When ScWMn11 in Cm is calculated with GGA-PBE, the magnetic moment per atom is 0.00 Bohr magnetons per atom.
We ran LDA on RhCo in P6̄m2 (ε_biax = +2% in the (0001) plane) and found that its magnetic moment per atom is 0.93 Bohr magnetons per atom.
When EuCo₃Si₂ in Imma is calculated with PBE+U, the magnetic moment per atom is 1.08 Bohr magnetons per atom.
Experiment gives Fe3Sn (P63/mmc) a net moment of 1.7 μB/atom (at 2 K, by SQUID magnetometry, on a single crystal). We ran LAK on D019 Fe₃Sn in P6₃/mmc (ferromagnetically ordered) and found that its magnetic moment per atom is 2.03 Bohr magnetons per atom.
When Sb₂MnFeO₆ in R3 is calculated with r²SCAN, the magnetic moment per atom is 0.10 Bohr magnetons per atom.
We ran GGA-PBEsol on CrMnTe₂ in P3̄m1 (at the lattice parameters of CrFeTe₂) (remark: doubtful) and found that its magnetic moment per atom is 1.39 Bohr magnetons per atom.
When Mn₃CoSi₄ in R3 is calculated with WC, the magnetic moment per atom is 0.22 Bohr magnetons per atom.
When ordered VS₁.₇₅Se₀.₂₅ in R3m is calculated with GGA-PBE, the magnetic moment per atom is 0.27 Bohr magnetons per atom.